First-principles data

| Crystal | Symmetry | System | Theory | Remark | Result | experiment |
|---|---|---|---|---|---|---|
| MnSiSb2(11-20) surface | P3m1 | slab thickness = 6.0 Å | LDA | - | electron work function 5.0 eV | - |
| MoSi(001) surface | P213 | slab thickness = 7.3 Å | optB86b-vdW | - | electron work function 4.4 eV | - |
| CdPbSSe(11-20) surface | R3m | slab thickness = 4.1 Å | PBEsol | - | electron affinity χ 3.4 eV | - |
| Zn6TeS2Se3(100) surface | C2 | slab thickness = 17.9 Å | PBEsol | - | electron affinity χ 4.0 eV | - |
| PtCuAl4 | P4/mmm | Ag substituting for Cu, 1 in 4 | PBE | - | DOS within ~0.4 eV of E_F 0.343 states/eV per atom | - |
| Pt2S2SeTe | Pm | Br_{Te} defect, 1 out of 4 | optB88-vdW | - | DOS within ~0.4 eV of E_F 0.294 states/eV per atom | - |
| Li4NH | - | film with its surfaces parallel to the (001) planes, t ≈ 10 Å, outermost Li atoms replaced with Ag | WC | - | E_vac − E_VBM 4.8 eV | - |
| AuCuSn2 | P3m1 | - | PBE+D3 | - | enthalpy of formation -0.1 eV/atom | - |
| ZrVWC2(11-20) surface | R3m | slab thickness = 9.3 Å | PBEsol | - | average nearest-neighbor distance 2.057 Å; slab thickness between the outermost nuclei 7.995 Å; shortest interatomic contact 1.940 Å | - |
| HfZrS4 | C2/m | atomically thin sheet, 1 layer thick | HSE06@PBE | - | theoretical bandgap energy 2.2 eV | - |
| alpha-quartz GeO2 | - | - | r2SCAN+D3(BJ) | - | theoretical largest gap near E_F 4.164 eV; theoretical HOMO-LUMO gap 4.164 eV | band gap 6.6 eV (hexagonal, quartz type) |
| Sn7Si | P-43m | - | PBE | - | lattice constant a 6.509 Å | - |
| TaPtSe4 | P-3m1 | Pt_{i}⁰ defect, 24-atom supercell, referenced to the pure elements | optB88-vdW | doubtful: it includes the strain energy of another functional's geometry | ΔE_f 1.3 eV | - |
| thortveitite-type Lu2Si2O7 | - | - | MACE-MPA-0 (machine-learned potential) | - | volume per atom 13 Å³/atom | volume 12.51 Å³/atom (293 K, diffraction) |
| cubic BaTiO3 | Pm-3m | - | PET-OMAD-S (machine-learned potential) | - | volume per atom 13 Å³/atom | volume 13.14 Å³/atom (298 K, diffraction) |
| In2CO(11-20) surface | P3m1 | slab thickness = 5.6 Å | r2SCAN | - | DOS within ~0.2 eV of E_F 0.280 states/eV per atom | - |
| PtPdSe4 | P21/c | - | PBEsol | - | enthalpy of formation -0.3 eV/atom | - |
| WMoGe2Si2 | Amm2 | - | PW91 | - | DOS within ~0.4 eV of E_F 0.199 states/eV per atom | - |
| β-ZrNCl | - | atomically thin sheet, 2-layer stack | LDA | - | E_vac − E_VBM 6.8 eV | - |
| Ru2GaAl | P4/mmm | (110) surface, 6.3 Å film | PBE | doubtful: it includes the strain energy of another functional's geometry | surface energy γ 2.0 J m⁻² | - |
| 1T-Sc2CCl2 | - | atomically thin sheet, 3-layer stack | LDA | - | energy of cleavage 0.2 J m⁻² | - |
| GaAl2Sb3(11-20) surface | P3m1 | slab thickness = 4.4 Å | HSE06 | - | E_vac − E_VBM 5.5 eV | - |
| monoclinic NaOH(010) surface | - | slab thickness = 5.1 Å | HSE06@PBE | - | theoretical direct gap E_g,dir 4.081 eV | - |
| WS2 | - | neutral W vacancy in a sheet, 36-atom cell | LDA | - | electron affinity χ 5.6 eV | - |
| Pt2Pd2GeSi | Cm | Ni_{Si} defect (next to 4 Pd and 4 Pt), 1 out of 6 | MACE-MPA-0 (machine-learned potential) | doubtful | substitution energy E_sub 2.5 eV | - |
| CoPdNi | P3m1 | - | EAM (force field) | - | elastic constant C44 49.05 GPa; Poisson's ratio (Hill) 0.344; polycrystalline longitudinal elastic wave velocity v_l 4.873 km s⁻¹; polycrystalline shear wave velocity 2.377 km s⁻¹; Debye temperature Θ_D from the average sound velocity 342.1 K | - |
| AgInTe2(110) surface | I-42d | slab thickness = 6.7 Å | LDA | - | surface energy γ 0.4 J m⁻² | - |
| MoSi2-type Hf2Cu | I4/mmm | neutral Hf vacancy, under -1% of biaxial strain in the (001) plane, 27-atom cell, Cu-rich | r2SCAN | doubtful: it includes the strain energy of another functional's geometry | ΔE_f 3.1 eV | - |
| CaMgSi | Pnma | (001) surface, 8.2 Å film | LDA | - | E_vac − E_VBM 2.9 eV | - |
| antifluorite K2O | - | V_{K}⁰ defect, K-rich environment, 48 atoms per supercell | r2SCAN+D4 | - | ΔE_f 2.0 eV | - |
| Pb3SnGe2P6 | P31m | - | PBE+D3(BJ) | - | theoretical bandgap energy 0.3 eV | - |
| InBP2 | P-4m2 | Zn substituting for B, 1 in 8 | optB88-vdW | doubtful: it includes the strain energy of another functional's geometry | substitution energy E_sub -1.2 eV | - |